DFT results

compound	symmetry	system	method	remark	result	experimental value
Ca2CoNi3	C2/m	+3.6% uniaxial strain along [010]	HSE	-	net magnetic moment 0.08 μB/atom	-
CuGeO3	P2_1/c	under biaxial strain of +3% in the (001) plane, other dimensions fixed	r²SCAN	-	mean distance to the nearest neighbour 1.852 Å; shortest distance from O to its first shell of neighbours 1.800 Å; longest distance from O to its first shell of neighbours 2.230 Å	-
ReV	P2_1/m	-	WC	-	density of states within about 0.2 eV of the Fermi level 0.598 states/eV per atom; mean Fermi velocity 5.261 10⁵ m/s	-
SiO2	P2_1/c	under biaxial strain of -2.25% in the (100) plane, other dimensions fixed	DD-RSH-CAM	-	calculated smallest direct gap 10.98 eV	unstrained SiO2 (P42/mnm): optical gap = 8.75 eV (single crystal, 290 K, optical absorption threshold)
Ga3Ag2Ba	P6/mmm	-	LDA	-	density of states within about 0.2 eV of the Fermi level 0.348 states/eV per atom	-
TiCdBaSe4	P2_1/m	(100) in-plane biaxial strain of +1%	r²SCAN	-	hole mass (harmonic mean over directions) 1.137 m_e; energy relative to the unstrained cell 0.554 meV/atom; mean in-plane stress, positive in tension 0.349 GPa	-
Ga4In2Te5Se	Cm	(010) in-plane biaxial strain of -1.5%	HSE06+D3	-	calculated smallest direct gap 1.493 eV; energy relative to the unstrained cell 2.229 meV/atom; mean in-plane stress, positive in tension -0.971 GPa	-
NbTaSr2O7	Amm2	-	r²SCAN	doubtful	hole mass (harmonic mean over directions) 2.808 m_e	-
Mg2Y2MnS6	C2/m	-	rSCAN	-	largest spin moment on one atom 4.437 μB	-
NbPb2ScO6	Amm2	-	r²SCAN	-	formation energy -2.56 eV/atom	-
ZnMg2CdS4	P3m1	-	optPBE-vdW	-	hole mass (harmonic mean over directions) 0.583 m_e; shear modulus (Hill average) 20.26 GPa; Young's modulus (Hill average) 54.37 GPa; elastic constant C11 84.76 GPa; elastic constant C12 45.68 GPa	-
Hf2Sn3S4Se6	P3m1	+1.5% biaxial strain in the (0001) plane	r²SCAN+rVV10	-	mean electron effective mass 0.55 m_e	-
Co4Fe2Si3Ge	Pmm2	ε_[001] = +1%, uniaxial	GGA-PBEsol	-	lattice constant a 3.717 Å; lattice constant b 4.819 Å; lattice constant c 6.572 Å; density 7.113 g/cm³; mean distance to the nearest neighbour 2.349 Å; shortest distance from Si to its first shell of neighbours 2.300 Å	-
RuMn4Nb5	P4/mmm	-	SevenNet-0 (machine-learned potential)	-	formation energy -0.16 eV/atom	-
CO2	Pbcn	at 8 GPa	r²SCAN+D3(BJ)	without LO-TO splitting	highest zone-center phonon frequency 2439 cm-1	CO2 (alpha-CO2 (cubic), Pa-3): highest zone-centre phonon = 2344 cm⁻¹ (film, 65 K, infrared transmission spectroscopy)
Hf2PdO	Cmcm	on the lattice of Hf2PdN	BEEF-vdW	-	calculated band gap 0.00 eV	-